First-principles data

[Stillinger-Weber (force field)] Cd3Zn5S8 (P3m1): bulk modulus = 82 GPa
[PET-OMAD-S (machine-learned potential)] ε-FeSi: bulk modulus = 213 GPa; vs lab value: bulk modulus = 178 GPa (X-ray diffraction in a diamond anvil cell)
[LDA] MoNbS4 (P-6m2, hexagonal): bulk modulus = 65 GPa
[PET-OMAD-S (machine-learned potential)] Sn9Si (R3m, rhombohedral): bulk modulus = 42 GPa
[GGA-PBEsol] fcc Cu: bulk modulus = 166 GPa; vs lab value: bulk modulus = 140 GPa (293 K, soft)
[LDA] CsCl-type RhAl: bulk modulus = 222 GPa
[PET-MAD-S 1.6 (machine-learned potential)] Zn6SSe5 (P3m1, trigonal): bulk modulus = 63 GPa
[SevenNet-l3i5 (machine-learned potential)] GaInAsSb (P3m1): bulk modulus = 42 GPa
[WC] Cu2InGaO4 (P-3m1, trigonal): bulk modulus = 144 GPa
[PET-OMat-S (machine-learned potential)] Pt2PdRuSi4 (Pm, monoclinic): bulk modulus = 176 GPa
[SevenNet-0+D3(BJ) (machine-learned potential)] GaAl2B3N6 (Cm): bulk modulus = 252 GPa
[PET-OMat-S (machine-learned potential)] Li5ZrP3 (C2/c): bulk modulus = 47 GPa
[r²SCAN] rock-salt BaTe (Fm-3m): bulk modulus = 30 GPa; vs lab value: bulk modulus = 34.1 GPa (298 K, isothermal)
[PET-OMAD-S (machine-learned potential)] Ca2YInTe5 (P21): bulk modulus = 35 GPa
[EAM (force field)] W3Mo3PtAg (Pmmm, orthorhombic): bulk modulus = 163 GPa
[PET-OMat-S (machine-learned potential)] Sn4S5Se3 (Cm, monoclinic): bulk modulus = 35 GPa
[LDA] LiInTe2 (P3m1): bulk modulus = 27 GPa
[MACE-MPA-0+D3(BJ) (machine-learned potential)] ZrO2 (P42/nmc, tetragonal): bulk modulus = 190 GPa; vs lab value: ZrO2 (P21/c): bulk modulus = 187 GPa (single crystal, average of single-crystal elastic constants from Brillouin scattering)
[revPBE] MgZn2S2Se (P3m1, trigonal): bulk modulus = 56 GPa
[r²SCAN] SrMg2Bi2 (P-3m1, trigonal), using the CaMg2Bi2 cell parameters: bulk modulus = 48 GPa
[SCAN] MgAl2ZrO6 (P4/mmm, tetragonal): bulk modulus = 221 GPa
[PBE+D3(BJ)] 1T-SnSe2 (P-3m1, trigonal): bulk modulus = 34 GPa
[r²SCAN] InBPSb (R3m, rhombohedral): bulk modulus = 77 GPa
[MACE-MPA-0 (machine-learned potential)] half-Heusler LuPtBi (F-43m): bulk modulus = 105 GPa
[PET-OMAD-S (machine-learned potential)] HfSiC2 (R3m, rhombohedral): bulk modulus = 166 GPa
[MACE-MPA-0 (machine-learned potential)] InGa2AlS6 (R3, rhombohedral): bulk modulus = 82 GPa
[AM05] zinc-blende HgSe: bulk modulus = 48 GPa; vs lab value: bulk modulus = 48.3 GPa
[SevenNet-l3i5 (machine-learned potential)] SiCO4 (Cc, monoclinic): bulk modulus = 45 GPa
[PET-OMat-S (machine-learned potential)] Ni2CuSn (Amm2, orthorhombic): bulk modulus = 148 GPa
[GGA-PBE] rutile VO2: bulk modulus = 226 GPa; vs lab value: VO2 (monoclinic M1, P21/c): bulk modulus = 213 GPa (300 K, high-pressure powder XRD)
[GGA-PBE] Cu3Au-type TaIr3: bulk modulus = 327 GPa
[vdW-DF-cx] CsRbFCl (P4mm, tetragonal): bulk modulus = 17 GPa